Computed values

Task: estimate the SOGGA result for ordered Cd0.4Zn0.6 [P-3m1].
Answer: mean atomic volume 18.5 Å^3/atom

Q: What does r²SCAN give for Cd3Al3Sb2AsSe3 [Cm]?
A: The mean atomic volume is 27.7 Å^3/atom.

Q: What does DFT-LDA give for the sodium lithium sulfide NaLiS [P4/nmm]?
A: The mean atomic volume is 16.5 Å^3/atom.

Q: What does r²SCAN+D3(BJ) give for Hg2Cl3I [Pmm2]?
A: The mean atomic volume is 29.9 Å^3/atom.

Q: What does BEEF-vdW give for CdNbPt2 intermetallic [P4/mmm]?
A: The mean atomic volume is 17.3 Å^3/atom.

Task: estimate the PET-OMat-S (machine-learned potential) result for CaLiAl intermetallic [P-62m] (remark: doubtful: it relaxed to a cell whose proportions differ from the given one's by over 8%).
Answer: mean atomic volume 25.1 Å^3/atom

Q: What does r²SCAN+rVV10 give for PtPdNi4 [F-43m]?
A: The mean atomic volume is 12.0 Å^3/atom.

Q: What does r²SCAN give for TiO [P-62m] (-1.6% biaxial strain in the (10-10) plane)?
A: The mean atomic volume is 10.0 Å^3/atom.
In the lab, unstrained TiO (Fm-3m) shows a volume of 9.89 Å³/atom (diffraction).

Q: What does HSE give for the lanthanum titanium bismuth oxide LaTiBiO6 [P312]?
A: The mean atomic volume is 14.2 Å^3/atom.

Q: What does PET-OMat-S (machine-learned potential) give for chalcopyrite LiInTe2 (+1.6% biaxial strain in the (110) plane)?
A: The mean atomic volume is 34.8 Å^3/atom.

Q: What does r²SCAN+D3(BJ)-ATM give for the magnesium zirconium gold silicide MgZrAu2Si2 [P-6m2]?
A: The mean atomic volume is 17.3 Å^3/atom.

Q: What does r²SCAN give for Hf3BN2 [Immm]?
A: The mean atomic volume is 12.3 Å^3/atom.